Computed values

* ZnMnTe2 in Pmmm: PET-OMat-S (machine-learned potential) volume 24 Å³ per atom
* KBiZr2O6 in I-42m: r2SCAN volume 14 Å³ per atom
* cesium aluminate in Fd-3m, (001)-plane biaxial strain: +1%: HSE06@PBE calculated smallest direct gap 6.135 eV
* LaCeNiO4 in I4mm, under biaxial strain of +3% in the (001) plane, other dimensions fixed: PET-OMat-S (machine-learned potential) (remark: doubtful: it relaxed to a cell whose proportions differ from the given one's by over 8%) energy relative to the unstrained cell 20.14 meV/atom, mean in-plane stress, positive in tension 7.416 GPa
* Si2CGe in P3m1, under biaxial strain of +1% in the (0001) plane, other dimensions fixed: PET-OMAD-S (machine-learned potential) energy relative to the unstrained cell 2.038 meV/atom, mean in-plane stress, positive in tension 2.151 GPa
* ZrTiC2 in Pmmn: r2SCAN volume 12 Å³ per atom
* MnFe2Pd4Ni5 in P4mm: PBEsol density of states within about 0.4 eV of the Fermi level 0.847 states/eV per atom, spin polarisation near the Fermi level -42.13 %, largest spin moment on one atom 3.495 μB
* tetragonal BaTiO3 in P4mm: PBE volume 13 Å³ per atom [expt.: volume 12.86 Å³/atom (diffraction)]